DFT results

Formula  Space group  Case  Theory  Result  experiment
AlAs  -  -  PBEsol  lattice constant a 5.685 Å; density 3.684 g/cm³; mean distance to the nearest neighbour 2.462 Å; shortest distance from As to its first shell of neighbours 2.462 Å; longest distance from As to its first shell of neighbours 2.462 Å  a = 5.66 Å (cubic, single crystal, 300 K), density 3.76 g/cm³ (cubic, 300 K)
γ-TiAl  P4/mmm  -  PBEsol  lattice constant a 2.798 Å; lattice constant c 4.031 Å; density 3.939 g/cm³; mean distance to the nearest neighbour 2.798 Å; shortest distance from Al to its first shell of neighbours 2.798 Å; longest distance from Al to its first shell of neighbours 2.824 Å  TiAl (tetragonal P4/mmm): a = 2.826, c = 4.074 Å (phase in multiphase Dy-doped Ti-Al alloy, XRD Rietveld refinement); TiAl (γ, tetragonal, P4/mmm): density 3.84 g/cm³
rock-salt CaSe  Fm-3m  at 6 GPa  PBEsol  lattice constant a 5.681 Å; density 4.314 g/cm³; mean distance to the nearest neighbour 2.840 Å; shortest distance from Se to its first shell of neighbours 2.840 Å; longest distance from Se to its first shell of neighbours 2.840 Å; change in volume -9.015 %  CaSe (Fm-3m): a = 5.91 Å (host lattice for dilute Eu2+ doping); CaSe (Fm-3m) at ambient pressure: density 3.8 g/cm³
BaPd2As2  Fmmm  -  PBEsol  lattice constant a 6.273 Å; lattice constant b 6.295 Å; lattice constant c 10.44 Å; density 8.058 g/cm³; mean distance to the nearest neighbour 2.724 Å; mean distance from Ba to its 16 nearest neighbours 3.425 Å  -
GeSi$_3$  R3m  -  r2SCAN  lattice constant a 3.883 Å; lattice constant c 19.02 Å; density 3.147 g/cm³; mean distance to the nearest neighbour 2.365 Å  -
SrMg$_2$N$_2$  P$\bar{3}$m1  -0.8% biaxial strain in the (0001) plane  PBEsol  lattice constant a 3.576 Å; lattice constant c 6.348 Å; density 3.878 g/cm³; mean distance to the nearest neighbour 2.256 Å; shortest distance from Mg to its first shell of neighbours 2.142 Å; longest distance from Mg to its first shell of neighbours 2.255 Å  unstrained SrMg2N2 (P-3m1): a = 3.622, c = 6.359 Å
ZrTi$_2$N$_3$  I4/mmm  -  PBEsol  lattice constant a 3.078 Å; lattice constant c 13.01 Å; density 6.172 g/cm³; mean distance to the nearest neighbour 2.085 Å  -
B20 PtAl  P213  -  PBEsol  lattice constant a 4.868 Å; density 12.78 g/cm³; mean distance to the nearest neighbour 2.596 Å; shortest distance from Al to its first shell of neighbours 2.596 Å; longest distance from Al to its first shell of neighbours 2.613 Å  a = 4.864 Å (FeSi type (B20)), density 12.8 g/cm³ (X-ray)
anti-NiAs-type NbN  -  -1% biaxial strain in the (0001) plane  PBEsol  lattice constant a 2.928 Å; lattice constant c 5.539 Å; density 8.632 g/cm³; mean distance to the nearest neighbour 2.185 Å; shortest distance from N to its first shell of neighbours 2.185 Å; longest distance from N to its first shell of neighbours 2.185 Å  unstrained NbN (hexagonal): density 8.4 g/cm³; unstrained NbN (δ', anti-NiAs type, P63/mmc): a = 2.967, c = 5.547 Å
Ni$_2$Ga$_3$  P$\bar{3}$m1  -1% biaxial strain in the (0001) plane  PBEsol  lattice constant a 3.964 Å; lattice constant c 4.886 Å; density 8.157 g/cm³; mean distance to the nearest neighbour 2.408 Å; shortest distance from Ga to its first shell of neighbours 2.393 Å; longest distance from Ga to its first shell of neighbours 2.885 Å  unstrained Ni2Ga3 (D5_13 type, P-3m1): a = 4.06, c = 4.9 Å
HfAl3  Fmmm  -  PBEsol  lattice constant a 5.534 Å; lattice constant b 5.535 Å; lattice constant c 8.846 Å; density 6.359 g/cm³; mean distance to the nearest neighbour 2.767 Å; mean distance from Hf to its 12 nearest neighbours 2.891 Å  HfAl3 (I4/mmm): density 6.31 g/cm³ (X-ray)
delafossite CuInO2  R-3m  -  PBEsol  lattice constant a 3.310 Å; lattice constant c 17.31 Å; density 6.380 g/cm³; mean distance to the nearest neighbour 1.915 Å  a = 3.292, c = 17.388 Å (diffraction)